Compound, Symmetry, System, Functional, Remark, Result, measured
trigonal ZnCdCaS3, "P3m1, No. 156", -1% biaxial strain in the (0001) plane, DFT-HSE06, -, computed lowest direct bandgap 2.426 eV, -
orthorhombic TaZrSiGe, "Pmmm, No. 47", at 12 GPa, optB88-vdW, -, atomic volume 16.5 Å³/atom, -
trigonal ordered In0.5Ga0.5N, "P3m1, No. 156", +0.75% biaxial strain in the (0001) plane, PET-OMAD-S (machine-learned potential), -, lowest zone-centre optic mode frequency (negative when imaginary) 101.3 cm^-1, -
CGeSi4, Imm2, -, GFN1-xTB (tight binding), -, Voigt–Reuss–Hill shear modulus 55.12 GPa; Young's modulus (Voigt–Reuss–Hill average) 141.8 GPa; Poisson's ratio (Voigt–Reuss–Hill average) 0.286; Vickers hardness (empirical model) 8.324 GPa; longitudinal wave velocity of the polycrystalline aggregate 7.816 km s⁻¹; transverse sound velocity vt of the polycrystalline aggregate 4.277 km s⁻¹, -
trigonal ScBSb2, "P3m1, No. 156", -, DFT-PBE, -, ΔHf 0.19 eV per atom, -
rock-salt AgCl, Fm-3m, -1% biaxial strain in the (111) plane, GFN1-xTB (tight binding), -, strain energy 0.187 meV per atom; mean biaxial stress (tension positive) -0.142 GPa, -
monoclinic In2GeSiO7, "Cm, No. 8", "+2% biaxial strain in the (010) plane, other dimensions held", DFT-PBEsol, -, electron band mass 0.28 m0, -
tetragonal BiYO2Te, "I4mm, No. 107", -, MACE-MPA-0 (machine-learned potential), without LO-TO splitting, maximum zone-center phonon frequency (no LO-TO splitting) 423 cm^-1, -
rhombohedral VMnO3, "R-3, No. 148", at 1.5 GPa, DFT-r2SCAN, -, net magnetic moment μ 0.80 Bohr magnetons per atom, -
hexagonal MoTiS4, "P-6m2, No. 187", at 6 GPa, DFT-PBEsol, -, Fermi-level density of states 0.299 states/eV per atom, -
In2PSb, R3m, at 1 GPa, DFT-PBEsol, -, atomic volume 29.1 Å³/atom, -
orthorhombic Pd3Rb2Se4, "Fddd, No. 70", "+1% uniaxial strain along [010], other dimensions held", DFT-HSE06, -, computed energy band gap 1.72 eV, -
monoclinic SnCuAg2, "P21/m, No. 11", "+1% uniaxial strain along [001], other dimensions held", DFT-PBE, -, DOS near EF (about ±0.2 eV) 0.249 states/eV per atom, -
HfZrMoNb2N5, Imm2, -, SevenNet-l3i5 (machine-learned potential), -, ΔHf -1.12 eV per atom, -
orthorhombic Cs3Cl2Br, "Immm, No. 71", "-3.6% uniaxial strain along [100], other dimensions held", DFT-r2SCAN, -, computed lowest direct bandgap 5.192 eV, -
ReWO6, -, "2D sheet, +1% biaxial strain in its plane", DFT (LDA), -, DOS near EF (about ±0.2 eV) 0.261 states/eV per atom, -
orthorhombic Si2GeO6, "C222, No. 21", +2.4% biaxial strain in the (100) plane, SevenNet-l3i5 (machine-learned potential), -, strain energy 8.844 meV per atom; mean biaxial stress (tension positive) 3.968 GPa, -
cubic PbCdPt, "P-43m, No. 215", -, PW91, doubtful: it includes the strain energy of another functional's geometry, energy relative to the ordered F-43m structure 35.28 meV per atom, -
trigonal silicon carbide, "P3m1, No. 156", -, DFT-PBE, -, structural energy difference relative to the P63mc form 0.97 meV per atom, -
tetragonal V6Na3N11, "P4bm, No. 100", -3% uniaxial strain along [100], DFT-PBEsol, -, atomic volume 13.7 Å³/atom, -
wurtzite lithium chloride, -, -, GW (G0W0@PBEsol), -, computed lowest direct bandgap 8.619 eV, "LiCl (rock salt, Fm-3m): band gap 9.4 eV (mostly low-temperature values)"
trigonal MoSnS2Se2, "P3m1, No. 156", +1.6% biaxial strain in the (0001) plane, PBE+D3(BJ), -, relative change in the (0001) interplanar spacing -1.397 %, -
SiGe, Imm2, -1.5% biaxial strain in the (100) plane, DFT-PBEsol, without LO-TO splitting, maximum zone-center phonon frequency (no LO-TO splitting) 498 cm^-1, "Si0.5Ge0.5 (diamond-type random alloy, Fd-3m): highest zone-centre phonon 490 cm⁻¹ (film, 300 K, Raman scattering)"
L12 Al3Li, -, -, DFT (LDA), without LO-TO splitting, maximum zone-center phonon frequency (no LO-TO splitting) 382 cm^-1, -